Calculated properties

formula	symmetry	system	experiment	theory	remark	result
NpCl4 (neptunium tetrachloride)	#141	-	-	r2SCAN meta-GGA	-	net moment 0.6 μB per atom
HgCd2SnS4	#121	-	-	HSE06 hybrid DFT	-	energy of formation -0.4 eV per atom
ScSi2	P6/mmm	-	volume 14.97 Å³/atom (diffraction)	DFT (PBEsol)	-	volume 16 Å³ per atom
MoB	I41/amd	-	formation enthalpy -103.9 kJ/mol, or -0.5384 eV/atom (powder, 298 K)	DFT (PBEsol)	-	energy of formation -0.6 eV per atom
MgScAl6	P4/mmm	-	-	rev-vdW-DF2	-	volume 17 Å³ per atom
SrO2 (strontium peroxide)	#139	at 6 GPa	-	MVS	-	mean electron mass 0.58 electron masses
PdTiSc2	#123	on the lattice of Sc2ZrPd	-	r2SCAN meta-GGA	-	bulk modulus 67 GPa
CSe2 (carbon diselenide)	#205	-	-	optB88-vdW	-	volume 30 Å³ per atom
Au3AsS4	#31	-	-	HSE06 hybrid DFT	doubtful: it relaxed to a cell whose proportions differ from the given one's by over 8%	volume 28 Å³ per atom
Ga3Al4P6As	R3m	-	-	optB88-vdW	-	hole mass (harmonic mean over directions) 0.276 m_e
3R-MoS2	R3m	+4.5% shear strain between [1-100] and [0001]	MoS2 (P63/mmc): electron mass 0.85 m_e (approximate, electron-doped surface layer, density of order 1e13 cm-2, ARPES)	r2SCAN+rVV10	doubtful	mean electron mass 0.63 electron masses
GaNaTe2	#66	-	-	r2SCAN meta-GGA	-	energy of formation -0.7 eV per atom
SbNSe	#14	+2% biaxial strain in the (001) plane, other dimensions held	-	HSE06+D3(BJ)	-	theoretical smallest direct gap 1.844 eV
CoNi3Pd4	R3m	-	-	MACE-MPA-0 (machine-learned potential)	-	volume 13 Å³ per atom
In2SnSe2Te2	#119	-	-	DFT (PBEsol)	-	density of states within about 0.2 eV of the Fermi level 0.305 states/eV per atom
Zn2PtGe	#194	+3% biaxial strain in the (0001) plane	-	MGGAC	-	density of states within about 0.2 eV of the Fermi level 0.164 states/eV per atom
CrI3 (chromium triiodide)	#221	-	-	PBEsol+DMFT	-	largest lasting moment of a d shell in the paramagnet 4.907 μB; largest instantaneous moment of a d shell 4.917 μB
ordered Sn0.5Si0.5C3	#38	-2% uniaxial strain along [010]	-	mBEEF	-	theoretical band gap 0.0 eV
triclinic silver dimolybdate	-	-	-	DFT (PBEsol)	-	shear modulus (Hill average) 16.29 GPa; Young's modulus (Hill average) 44.71 GPa; Poisson's ratio (Hill average) 0.372; longitudinal speed of sound in a polycrystal 3.697 km/s; transverse speed of sound in a polycrystal 1.667 km/s
Au4BaSe3	#63	-	-	DFT (PBEsol)	-	energy of formation -0.4 eV per atom
ZnO	P3m1	+1.2% uniaxial strain along [11-20]	-	rigid-ion Morse (force field)	-	energy relative to the unstrained cell 0.526 meV/atom; uniaxial stress, positive in tension 1.195 GPa
La2SbSe	#74	-	-	TM	doubtful: it includes the strain energy of another functional's geometry	energy relative to the P4/mmm order -6.644 meV/atom
KCsGe2As2	#156	-	-	PET-OMat-S+D3(BJ) (machine-learned potential)	-	elastic constant C44 21.53 GPa; Poisson's ratio (Hill average) 0.238; longitudinal speed of sound in a polycrystal 3.483 km/s; transverse speed of sound in a polycrystal 2.042 km/s; elastic Debye temperature 220.1 K
FeLiCs2Cl6	#225	-	-	TPSS	not the ground state; doubtful	mean electron mass 3.55 electron masses